Formula, Symmetry, System, Method, Remark, Result, measured
Ga2AsSb, R3m, -, r²SCAN, -, electronic DOS in a window of about ±0.4 eV centered on the Fermi energy 0.034 states/eV per atom, -
hexagonal boron phosphide, P63/mmc, "freestanding sheet, 3 monolayers", HSEsol, -, "calculated direct gap Eg,dir 0.481 eV", "BP (F-43m): smallest direct gap 4.25 eV (film, photo- and electroreflectance)"
orthorhombic Sn4Si3GeO16, Imm2, "neutral V_O (site 6 of 8), 24-atom cell, chemical potentials of the pure elements", LDA, doubtful: it includes the strain energy of another functional's geometry, formation energy 4.70 eV, -
TaSTe, R3m, "sheet, 1 layer", revPBE, doubtful, workfunction 4.68 eV, -
"tetragonal silver(I,III) oxide", P42/mmc, "S_O, 1-in-16 replacement", PBE, -, electronic DOS in a window of about ±0.4 eV centered on the Fermi energy 0.492 states/eV per atom, -
rhombohedral Co6Ir (10-11) surface, R-3, 12.5-Å-thick slab, PBEsol, -, net magnetization 1.47 Bohr magnetons per atom, -
trigonal SnSiGe2, P3m1, "C_Ge (site 1 of 6), 1-in-18 replacement", PBE, doubtful, substitution energy E_sub 2.64 eV, -
ZrInCN, -, "(110)-oriented slab, ~9 Å thick, indexed on the ordered crystal's axes, outermost In replaced by Al", PBE, -, calculated electronic band gap 0.00 eV, -
rhombohedral Sn2AsI, R-3m, -, LDA, -, electronic DOS in a window of about ±0.2 eV centered on the Fermi energy 0.128 states/eV per atom, -
TaW2, Fmmm, "(001) surface, 20.2 Å film", PBE, -, electronic DOS in a window of about ±0.2 eV centered on the Fermi energy 0.537 states/eV per atom, -
tetragonal iron tellurate, P42/mnm, "neutral F_i, 36-atom cell, chemical potentials of the pure elements", r²SCAN, not the ground state; doubtful: it includes the strain energy of another functional's geometry, formation energy -1.32 eV, -
trigonal InCuSSe (11-20) surface, P3m1, 4.0-Å-thick slab, PBE, -, electron affinity χ 4.09 eV, -
GeSi5, P3m1, -, PBE0@PBE, -, "calculated direct gap Eg,dir 2.674 eV", -
monoclinic TiHf2S6, C2/m, "freestanding sheet, 2 monolayers", LDA, "doubtful: the cells may differ in a second way, such as a distortion that only some of them made, so their differences needn't come from the stated change", directionally averaged hole effective mass (harmonic mean) 0.203 m_e, -
B2NP, R3m, "neutral H interstitial, 28-atom cell, from the pure elements", PET-MAD-S 1.6 (machine-learned potential), -, formation energy 0.79 eV, -
trigonal AlGa2ScN4, P3m1, "neutral V_Ga (site 1 of 2), 32 atoms per supercell", PBE, -, average outward relaxation of the first-neighbor shell around the defect 0.229 Å; maximum host-atom displacement 0.256 Å, -
hexagonal Au3PtSr4As4, P63/mmc, "neutral O_i, 24-atom cell, chemical potentials of the pure elements", SevenNet-0 (machine-learned potential), -, formation energy -2.08 eV, -
alpha-cristobalite SiO2, P41212, "(001) surface, 12.4 Å film", PBE, -, mean nearest-neighbor separation 1.604 Å; geometric slab thickness excluding atomic radii 11.63 Å; shortest interatomic distance d_min 1.523 Å, -
Co2NiSi6, Immm, "(100) surface, 7.5 Å film", PBEsol, -, electronic DOS in a window of about ±0.2 eV centered on the Fermi energy 0.515 states/eV per atom, -
rhombohedral NiCoSi4, R-3m, -, PBEsol, -, formation energy -0.56 eV/atom, -
tetragonal scandium tantalate, I-4m2, -, SevenNet-l3i5+D3(BJ) (machine-learned potential), without LO-TO splitting, ω_max(Γ) 665 1/cm, -
ZrHf5C6, C2/m, -, PET-MAD-S 1.6 (machine-learned potential), -, GH 172.1 GPa; aggregate Young's modulus Y (VRH) 407.4 GPa; maximum phonon frequency at Γ (simulation cell) 678.5 1/cm; ν_VRH 0.184; longitudinal sound velocity vl (polycrystalline) 6.191 km s⁻¹; transverse wave speed cT in a polycrystalline solid 3.854 km s⁻¹, -
wurtzite aluminum phosphide, -, -, rSCAN, -, calculated electronic band gap 2.30 eV, "AlP (zincblende, F-43m): band gap 2.45 eV (298 K, indirect)"
zincblende magnesium oxide, -, -, r²SCAN, -, "calculated direct gap Eg,dir 4.347 eV", "MgO (rock salt, Fm-3m): band gap 7.7 eV"